PBE+U predicts that lithium hexafluoromanganate(IV) (P-42<sub>1</sub>m) has a total magnetic moment per atom of 0.33 μB/atom.

MACE-MPA-0 (machine-learned potential) predicts that Y<sub>2</sub>Sc<sub>2</sub>AlInSb<sub>6</sub> (P2/m) has a bulk modulus K of 55 GPa.

RPBE gives NbWCr<sub>2</sub>N<sub>2</sub> (P4mm) (remark: doubtful: it includes the strain energy of another functional's geometry) a ΔH<sub>f</sub> of -0.33 eV per atom.

PBEsol gives Li<sub>2</sub>InAlS<sub>4</sub> (I-4) a mass per unit volume of 2.815 g/cm3, a mean NN distance of 2.326 angstrom, a cell length a of 5.611 angstrom, a c-axis lattice parameter of 10.64 angstrom and a S-site bond length averaged over the 4 nearest neighbours of 2.391 angstrom.

PBE gives BaAl<sub>2</sub>ZrO<sub>6</sub> (R32) a directional harmonic mean hole mass ⟨1/m<sub>h</sub>*⟩⁻¹ of 1.063 m_0.

PBE gives Si<sub>2</sub>CGe (Cm) a ΔH<sub>f</sub> of 0.19 eV per atom.

PBEsol gives MnFe<sub>2</sub>Pt<sub>9</sub> (P4/mmm) a total magnetic moment per atom of 1.07 μB/atom.

PBE gives zirconium dioxide (P4<sub>2</sub>/nmc) (biaxially strained by -4.5% in the (100) plane) a V/N of 10.9 A^3/atom. In experiments on unstrained ZrO2 (P42/nmc), the volume is 11.13 Å³/atom (diffraction).

AM05 gives LiGaGe (P63mc) (-2% biaxial strain in the (0001) plane) (remark: doubtful) a mean density of states in a window of roughly ±0.2 eV centred on E<sub>F</sub> of 0.051 states/eV per atom.

PET-OMAD-S (machine-learned potential) predicts that AlB2-type MgB2 (P6/mmm) (+4.5% uniaxial strain along [1-100]) has a min. optical phonon freq. at Γ (imag. as negative) of 312.9 cm-1.

PET-OMat-S (machine-learned potential) predicts that Ta3Ga2 (P4/mbm) (-1% biaxial strain in the (110) plane) has a V/N of 16.5 A^3/atom.

PBEsol predicts that Ti<sub>3</sub>Ir<sub>3</sub>Ge<sub>2</sub>Si (P3) has a ΔH<sub>f</sub> of -0.82 eV per atom.